Simulation summary

Within GFN1-xTB (tight binding), C3Si2 (Imma) is found to have a cell volume per atom of 10.2 Å^3/atom.

Within PET-OMat-S (machine-learned potential), IrPd5 (C2/m) is found to have a Hill shear modulus of 59.49 GPa, a Young's modulus (Voigt–Reuss–Hill average) of 160.1 GPa, a ν_VRH of 0.345, a longitudinal wave speed cL in a polycrystal of 4.356 km s⁻¹, an isotropic aggregate VS of 2.116 km s⁻¹ and a Debye characteristic temperature from elastic data of 286.5 K.

La3Li3Pd2PtSi3 (Imm2) was studied in DFT (PBEsol), where its cell volume per atom equals 18.3 Å^3/atom.

Within DFT (PBEsol), Al4CuPt2 (I4/mmm) (on the lattice of Co2CuAl4) is found to have a density of states within about 0.2 eV of the Fermi energy of 0.313 states/eV per atom, a Hill shear modulus of 79.15 GPa, a Young's modulus (Voigt–Reuss–Hill average) of 211.1 GPa, an elastic stiffness constant C13 of 177.4 GPa, an elastic stiffness constant C33 of 272.9 GPa and an elastic stiffness constant C44 of 104.4 GPa.

In6P4AsSb (P3m1) was studied in PET-MAD-S 1.6 (machine-learned potential), where its Hill shear modulus equals 26.68 GPa, its Young's modulus (Voigt–Reuss–Hill average) equals 69.61 GPa, its elastic stiffness constant C11 equals 95.96 GPa, its elastic stiffness constant C12 equals 44.17 GPa, its elastic stiffness constant C13 equals 34.30 GPa and its elastic stiffness constant C33 equals 117.7 GPa.

CuNi2Pb (Fm-3m) was studied in HSE06 hybrid DFT, where its cell volume per atom equals 13.8 Å^3/atom.

Within DFT (PBEsol), GeHg3S2Se2 (Cmmm) is found to have a R at 589 nm of 45.06 %, an optical constant n at 589 nm of 3.886, an optical constant n at 193 nm of 1.004 and an imaginary refractive index (193 nm) of 1.665.

Mn3Pb (P4mm) was studied in MACE-MPA-0 (machine-learned potential) (remark: doubtful), where its heat of formation equals 0.39 eV per atom.

CuCr5Se8 (F-43m) (+2.4% biaxial strain in the (001) plane, other dimensions held) was studied in MACE-MPA-0 (machine-learned potential), where its strain energy equals 10.41 meV/atom and its mean biaxial stress (tension positive) equals 3.140 GPa.

Within HSE06 hybrid DFT, CuNi2Sn (P4/mmm) (remark: doubtful: it includes the strain energy of another functional's geometry) is found to have a relative total energy (Fm-3m phase taken as zero) of 40.07 meV/atom.

Within HSE06+BSE, F5GaSn (C2/c) is found to have a R at 589 nm of 9.187 % and an optical constant n at 589 nm of 1.870.

Within DFT (PBEsol), BaGe7P12 (R-3) (-2% biaxial strain in the (0001) plane) is found to have a strain energy of 6.845 meV/atom and a mean biaxial stress (tension positive) of -2.625 GPa.

Within r2SCAN meta-GGA, KNaSr2Cl6 (R3) (+1.5% uniaxial strain along [11-20]) (remark: doubtful) is found to have a harmonic average of the effective mass of holes over crystal directions of 1.681 m_0.

Within DFT (PBEsol), Sc6AgTeSe (P-62m) is found to have a density of states within about 0.4 eV of the Fermi energy of 1.078 states/eV per atom.

Within DFT (PBEsol), B2Cu2SSe3 (P1) (C2 order with 50% unlike pairs) (remark: doubtful: it relaxed to a cell whose proportions differ from the given one's by over 8%) is found to have a cell volume per atom of 15.8 Å^3/atom.

Within mBEEF, AuCeGe (P6_3mc) is found to have a net magnetization of 0.34 μB per atom.

MgO2Sn (Pmn2_1) (on the lattice of CdSnO2) was studied in PBEsol+D3, where its harmonic average of the effective mass of holes over crystal directions equals 1.075 m_0.

AuCu6Sn (P-6m2) was studied in DFT (PBEsol) (remark: without LO-TO splitting), where its top zone-centre optical mode equals 224 cm^-1.

Pb3SSeTe (P3m1) was studied in r2SCAN meta-GGA, where its cell volume per atom equals 30.2 Å^3/atom.

Fe5GaAl4 (P4/mmm) was studied in PBEsol+DMFT, where its maximum long-time d-shell magnetic moment in the paramagnetic phase equals 0.621 Bohr magnetons, its maximum instantaneous local moment of a d shell equals 1.757 Bohr magnetons and its ratio of the quasiparticle effective mass to the band mass equals 1.749.

Within r2SCAN meta-GGA, GePt8 (I4/mmm) is found to have a heat of formation of -0.09 eV per atom.

NiAg3InBi (P3m1) was studied in DFT-LDA, where its density of states within about 0.2 eV of the Fermi energy equals 0.421 states/eV per atom.

Ni5Pu (P6/mmm) was studied in r2SCAN meta-GGA (remark: doubtful), where its cell volume per atom equals 13.3 Å^3/atom. When Ni5Pu (P6/mmm) is measured, the volume is 13.62 Å³/atom (diffraction).

Within optB86b-vdW, BiIn3Sn (P2_1/m) (remark: doubtful: it includes the strain energy of another functional's geometry) is found to have a heat of formation of 0.00 eV per atom.